Simulation summary

ordered Al0.5In0.5As0.25Sb0.75 (Amm2) | r²SCAN | volume: 30 Å3/atom
Ca2PI (R-3m) | GGA-PBE | volume: 30 Å3/atom [measured: volume 29.75 Å³/atom (diffraction)]
L12 Pd3Pt | GGA-PBEsol | volume: 15 Å3/atom
CaGa2GeTe (P63mc) | PET-MAD-S 1.6 (machine-learned potential) | volume: 26 Å3/atom
PdCo2 (P63/mmc) | GGA-PBE | volume: 13 Å3/atom
TiNiGe2 (Pmn21) | GGA-PBEsol | volume: 14 Å3/atom
ordered Al0.5Ga0.5N (Cm) | GGA-PBE | volume: 11 Å3/atom
pseudobrookite MgTi2O5 | rigid-ion Morse (force field) | volume: 12 Å3/atom [measured: volume 11.37 Å³/atom (diffraction)]
YNbO4 (P21/c) | GGA-PBE | volume: 13 Å3/atom [measured: YNbO4 (C2/c): volume 12.22 Å³/atom (diffraction)]
CsRbSnBr3I3 (C2) | GGA-PBEsol | volume: 39 Å3/atom
ZrWC2 (P-6m2) | GGA-PBEsol | volume: 12 Å3/atom
Fe5CoNi4 (P2/m) | MACE-MPA-0 (machine-learned potential) | volume: 11 Å3/atom
MnSeO4 (Cmcm) | r²SCAN | volume: 13 Å3/atom [measured: MnSeO4 (Pnma): volume 13.39 Å³/atom (diffraction)]
ordered In0.5Al0.25Ga0.25S0.375Se0.625 (Pm) | r2SCAN+rVV10 | volume: 26 Å3/atom
ordered Ga0.5Al0.5As0.5Sb0.5 (P3m1) | GGA-PBE | volume: 27 Å3/atom
cubic LaAlO3 | GGA-PBE | volume: 11 Å3/atom [measured: volume 11.08 Å³/atom (diffraction)]
Sn2SiGe5 (Cm) | LDA | volume: 24 Å3/atom
Mg3SbAs (Pmm2) | GGA-PBEsol | volume: 26 Å3/atom
ordered Na0.5Li0.5Ba0.25Sr0.75H3 (P-4m2) | GGA-PBE | volume: 13 Å3/atom
Si2GeC (P-4m2) | revPBE | volume: 16 Å3/atom
NbMoB4 (Immm) | GGA-PBEsol | volume: 9 Å3/atom
ordered ZnTe0.25S0.75 (P-43m) | PBE+U+D3(BJ) | volume: 22 Å3/atom
SrTiTe3 (P63/mmc) | GGA-PBE | volume: 31 Å3/atom
In3GaAl2P2As4 (P1) | GGA-PBEsol | volume: 24 Å3/atom
Li3TlTe2Se (P4/mmm) | r²SCAN | volume: 29 Å3/atom
Li4PH (I41/a) | vdW-DF2 | volume: 15 Å3/atom
CsCl-type LaHg (Pm-3m) | GGA-PBEsol | volume: 28 Å3/atom [measured: volume 28.85 Å³/atom (diffraction)]
LaBiO2I2 (P4mm) | SevenNet-0+D3(BJ) (machine-learned potential) | volume: 25 Å3/atom
Al2CoCu (P4/mmm) | SevenNet-0 (machine-learned potential) | volume: 13 Å3/atom
AlIn5N6 (P31m) | GGA-PBE | volume: 15 Å3/atom
quartz-type GeO2 | GGA-PBE | volume: 14 Å3/atom [measured: volume 13.53 Å³/atom (diffraction)]
rock-salt MgSe | PET-OMat-S (machine-learned potential) | volume: 21 Å3/atom